Computed values

fcc rhodium | AM05 | V/N 13 Å³/atom; vs experimental value: volume = 13.75 Å³/atom (diffraction)
SnAl2SrO6 (P4/mmm) | MACE-MPA-0 (machine-learned potential) | V/N 11 Å³/atom
InAgKCsCl6 (P4/nmm) | PBEsol | V/N 27 Å³/atom
Ni2YSi2 (I4/mmm), -0.8% [100] uniaxial strain | PBEsol | V/N 15 Å³/atom; vs experimental value: unstrained Ni2YSi2 (I4/mmm): volume = 14.97 Å³/atom (diffraction)
Mg3CdZn2O6 (P3m1), +1% biaxial strain in the (0001) plane | SevenNet-l3i5 (machine-learned potential) | V/N 13 Å³/atom
LiBaTeF (P4/nmm) | PET-MAD-S 1.6+D3(BJ) (machine-learned potential) | V/N 24 Å³/atom
yttrium disilicate (Y2Si2O7) (P2_1/m), -1% [100] uniaxial strain | PET-OMat-S (machine-learned potential) | V/N 13 Å³/atom; vs experimental value: unstrained Y2Si2O7 (P21/m): volume = 12.79 Å³/atom (diffraction)
CaV2As2 (P-3m1), -0.75% biaxial strain in the (0001) plane | SevenNet-0 (machine-learned potential) | V/N 19 Å³/atom
AgCuPdBi (F-43m) | PET-MAD-S 1.6 (machine-learned potential) | V/N 18 Å³/atom
bismuth phosphate (BiPO4) (I4_1/amd) | r2SCAN | V/N 13 Å³/atom; vs experimental value: BiPO4 (P21/m): volume = 13.44 Å³/atom (diffraction)
MnLiS2 (R-3m), -1.5% (10-10) biaxial strain | PBE (remark: not the ground state) | V/N 16 Å³/atom
glaserite-type K1.5Na0.5SeO4, -1.5% [1-100] uniaxial strain | PBEsol | V/N 16 Å³/atom; vs experimental value: unstrained K1.5Na0.5SeO4 (P-3m1): volume = 16.29 Å³/atom (diffraction)
ordered Na0.75Li0.25Cl (P-43m) | MS2 | V/N 27 Å³/atom
HfTiCN (P4/mmm) | LDA | V/N 11 Å³/atom
AuCu3-type Pt3Nd | PET-OMat-S (machine-learned potential) | V/N 18 Å³/atom; vs experimental value: volume = 16.72 Å³/atom (diffraction)
Zr2Ta3C5 (C2/m), +0.75% biaxial strain in the (001) plane | MACE-MPA-0 (machine-learned potential) | V/N 12 Å³/atom
Bi3SbTe6 (R3m), -1.6% (0001) biaxial strain | PBE+D3(BJ) | V/N 33 Å³/atom
CSi9 (Cm) | SevenNet-0 (machine-learned potential) | V/N 18 Å³/atom
SnTi2O6 (C222) | rigid-ion Morse (force field) | V/N 21 Å³/atom
Al2IrCo (P4/mmm) | PBE | V/N 13 Å³/atom
MnFePtCo5 (Pmmm), +2% uniaxial strain along [010] | PBE | V/N 12 Å³/atom
SnGeSi2O8 (C2), -2% biaxial strain in the (010) plane | PBE | V/N 16 Å³/atom
spinel cadmium chromium sulfide | PBE | V/N 20 Å³/atom; vs experimental value: volume = 19.05 Å³/atom (diffraction)
HgCdPBr (Pmm2) | PBEsol | V/N 29 Å³/atom